Ga2B2N3P in Pmm2, at a pressure of 2 GPa
functional: GW (G0W0@PBE)
theoretical direct band gap: 2.859 eV

CdZrCSe in P3m1, +1% uniaxial strain along [0001]
functional: PBE+D2
theoretical direct band gap: 1.024 eV

rock-salt RbCl in Fm-3m
functional: GW (G0W0@PBE)
theoretical direct band gap: 7.781 eV
lab value: band gap 8.2 eV (rocksalt, 80 K, direct, Γ15(3/2)-Γ1 interband threshold, optical absorption)

Sc3In2N5 in Immm, at a pressure of 10 GPa
functional: GGA-PBE
theoretical direct band gap: 1.058 eV

Al4PAs2Sb in Pmm2, -0.5% [001] uniaxial strain
functional: PBE+D3(BJ)
theoretical direct band gap: 0.952 eV

MgTa2O6 in P42/mnm, +1.2% uniaxial strain along [001]
functional: HSE06@PBE
theoretical direct band gap: 4.818 eV
lab value: unstrained MgTa2O6 (P42/mnm): band gap 4.28 eV (absorption edge in optical transmission)

gamma-MgH2 in Pbcn, relaxed from the Pbcn phase
functional: LDA
theoretical direct band gap: 3.449 eV

ScOH in Fddd, using the InOH cell parameters
functional: HSE06
theoretical direct band gap: 3.420 eV

GeC5Si2 in Cm, +1% [100] uniaxial strain
functional: r²SCAN
theoretical direct band gap: 1.994 eV

AlP in P6_3mc, using the AlAs cell parameters
functional: PBE+D3(BJ)
theoretical direct band gap: 2.081 eV
lab value: unstrained AlP (phase not stated): smallest direct gap 3.62 eV (77 K)

Cs2NaYCl6 in Fm-3m
functional: HSE06@PBE
theoretical direct band gap: 6.738 eV

SrCdF4 in R-3m, at a pressure of 8 GPa
functional: PBE0@PBE
theoretical direct band gap: 7.772 eV

Ge2SSe in Pmn2_1, (010)-plane biaxial strain: +1.6%, cell clamped out of plane
functional: LDA
theoretical direct band gap: 1.035 eV
lab value: unstrained Ge2SSe (alloy, Pnma): smallest direct gap 1.38 eV (polarised absorption and photoreflectance)

hexagonal InN
functional: HSE06
theoretical direct band gap: 0.755 eV
lab value: band gap 0.7 eV (photoluminescence)

Na3LiI4 in P-43m
functional: GW (G0W0@PBEsol)
theoretical direct band gap: 6.060 eV

Ba2ZrSnO6 in Fm-3m, at a pressure of 2 GPa
functional: HSE06@PBE
theoretical direct band gap: 6.279 eV
lab value: BaZr0.5Sn0.5O3 (alloy, Pm-3m) at ambient pressure: band gap 4.2 eV (UV-vis diffuse reflectance at room temperature)

GaB3P4 in P-43m
functional: revTPSS
theoretical direct band gap: 0.348 eV

HfZr3O8 in P-42m
functional: HSE06@PBE
theoretical direct band gap: 6.272 eV

GaAlAsSb in P3m1
functional: GGA-PBE
theoretical direct band gap: 0.295 eV

Ga2TeSe in P3m1, -1.6% (0001) biaxial strain
functional: PBE+D3(BJ)
theoretical direct band gap: 0.591 eV
lab value: GaTe0.5Se0.5 (alloy, monoclinic, C2/m): band gap 1.8 eV (nanostructure, photoluminescence)

Cs2Ge2Br3I3 in Pmmm, at 1.5 GPa
functional: GGA-PBEsol
theoretical direct band gap: 0.216 eV

WSTe, sheet, +1% biaxial strain in its plane
functional: PBE0@PBE
theoretical direct band gap: 2.515 eV

I2O5 in P21/c, -1.5% biaxial strain in the (010) plane
functional: HSE06@PBE
theoretical direct band gap: 4.078 eV

Ge2SSe3 in C2, -1% (100) biaxial strain
functional: HSE06@PBE
theoretical direct band gap: 2.683 eV

Ce2SnO6 in P-3m1
functional: MS2
theoretical direct band gap: 1.857 eV

SiGeN2O in P2_1, +2% (100) biaxial strain
functional: GLLB-SC
theoretical direct band gap: 5.843 eV

Mo2SSe3, two-dimensional crystal, in-plane εxx = εyy = -0.8%
functional: optB86b-vdW
theoretical direct band gap: 1.550 eV

ScAlGa2N4 in Pm, +3.6% shear deformation between [001] and [100]
functional: GW (G0W0@PBE)
theoretical direct band gap: 3.910 eV

Hf4Sn2SiGeO16 in P-4m2
functional: HSE06@PBE
theoretical direct band gap: 5.171 eV

rock-salt BaSe
functional: HSE06@PBE
theoretical direct band gap: 3.064 eV
lab value: smallest direct gap 3.66 eV (NaCl structure, 2 K, at X)

Ba2TiSnO6 in Fm-3m, +1.2% (001) biaxial strain
functional: GLLB-SC
theoretical direct band gap: 5.065 eV

K2YCuI6 in Fm-3m
functional: HSE06
theoretical direct band gap: 3.600 eV